Calculated properties

Measurements on BiMnO3 (C2/c) find a saturation moment per atom of 0.784 μB (monoclinic distorted perovskite, magnetization). Measurements on BiMnO3 (monoclinic perovskite, C2) find an ordered moment of 3.2 μB (for Mn, 20 K, neutron powder diffraction). BiMnO3 in C2/c was studied in HSE06 hybrid DFT, where its largest local moment equals 4.12 μB, its magnetisation μ_0M equals 0.76 T and its energy gain of the FM state over the most stable alternative spin configuration equals 19 meV per magnetic atom. Within r2SCAN+U+rVV10, KVWCl6 in P312 is found to have a largest local moment of 2.48 μB, a magnetisation μ_0M of 0.00 T and an energy gain of the FM state over the most stable alternative spin configuration of -6 meV per magnetic atom. Within r2SCAN+U, triclinic Sr₃Mn₃W₂O₁₂ in P1 is found to have a largest local moment of 4.23 μB, a magnetisation μ_0M of 0.00 T and an energy gain of the FM state over the most stable alternative spin configuration of -11 meV per magnetic atom. Within r2SCAN meta-GGA, cubic Ni₂VSi in Fm-3m (remark: the magnetic order is undecided) is found to have a largest local moment of 0.55 μB, a magnetisation μ_0M of 0.00 T, an abs((N_↑ − N_↓)/(N_↑ + N_↓)) at E_F of 0.0 % and an energy gain of the FM state over the most stable alternative spin configuration of -2 meV per magnetic atom. tetragonal VGa in P4/mmm was studied in r2SCAN meta-GGA, where its largest local moment equals 1.75 μB, its magnetisation μ_0M equals 0.00 T, its abs((N_↑ − N_↓)/(N_↑ + N_↓)) at E_F equals 0.0 % and its energy gain of the FM state over the most stable alternative spin configuration equals -93 meV per magnetic atom. Within r2SCAN+U, cubic NaFeO₃ in Pm-3m is found to have a largest local moment of 3.17 μB, a magnetisation μ_0M of 1.01 T, an abs((N_↑ − N_↓)/(N_↑ + N_↓)) at E_F of 50 % and an energy gain of the FM state over the most stable alternative spin configuration of 114 meV per magnetic atom. Fe2(NH3)2O3 in R32 was studied in r2SCAN meta-GGA, where its largest local moment equals 3.46 μB, its magnetisation μ_0M equals 0.00 T and its energy gain of the FM state over the most stable alternative spin configuration equals -462 meV per magnetic atom. orthorhombic MnFe₂S₄ in Pmn2₁ was studied in r2SCAN meta-GGA, where its largest local moment equals 4.06 μB, its magnetisation μ_0M equals 0.00 T and its energy gain of the FM state over the most stable alternative spin configuration equals -459 meV per magnetic atom.